DFT results

SrMg$_{5}$ (space group P6/mmm, hexagonal), Pb$_{Mg}$ (6-fold site), 1.67% Pb by MS-PBEl -> density of states within about 0.4 eV of the Fermi level 0.535 states/eV per atom
Ga$_{6}$P$_{5}$As (space group P31m, trigonal), (10$\bar{1}$0) facet, 5.8 Å film by HSE06 -> mean distance to the nearest neighbour 2.338 Å, distance between the film's outermost nuclei 4.236 Å, shortest distance between two atoms 2.301 Å
Nb$_{14}$WZn (space group P4/mmm, tetragonal), neutral v$_{Nb}$ (site 3 of 5), 32-atom cell by r2SCAN+D3(BJ)+SOC -> density of states within about 0.4 eV of the Fermi level 1.001 states/eV per atom
MgTiIrRh (space group F-43m), neutral Mg-on-Ir antisite, 32-atom cell by r2SCAN+SOC -> density of states within about 0.4 eV of the Fermi level 0.274 states/eV per atom
Fe$_{6}$SnSi (space group P4/mmm, tetragonal), Al$_{Fe}$ (8-fold site), 1 in 24 by PBEsol -> density of states within about 0.4 eV of the Fermi level 0.954 states/eV per atom, spin polarisation near the Fermi level -13.94 %, net spin moment of the cell 38.44 μB, largest spin moment on one atom 2.659 μB
CaYZn10 (space group Pmmm) by r2SCAN -> lattice constant a 4.154 Å, lattice constant b 5.293 Å, lattice constant c 9.199 Å
Zr2N2Se (space group P63/mmc), P substituting for N, 1 in 16 by DD-r2SCANH -> calculated widest gap near the Fermi level 0.817 eV, calculated gap between filled and empty levels 0.817 eV
CrMn$_{2}$Co (space group P4/mmm, tetragonal), (110) facet, 6.0 Å film by optPBE-vdW (remark: doubtful) -> magnetic moment 1.2 μB/atom
HfZrC2 (space group P-3m1), neutral C vacancy (next to 6 Zr), 36-atom cell, from the pure elements by r2SCAN+SOC (remark: doubtful: it includes the strain energy of another functional's geometry) -> formation energy 1.1 eV
FrZnBi (space group P$\bar{6}$m2, hexagonal), (11$\bar{2}$0) facet, 4.7 Å film by r2SCAN -> ionization potential 3.2 eV
HfSn$_{2}$Pt$_{2}$S$_{10}$ (space group P3m1, trigonal), neutral Cu$_{i}$, 45-atom cell by r2SCAN+rVV10 -> largest shift of a host atom 0.189 Å
magnesium metatitanate perovskite (space group Pnma, orthorhombic) by PBEsol -> volume 10 Å³/atom [experiment: MgTiO3 (R-3): volume 10.25 Å³/atom (diffraction)]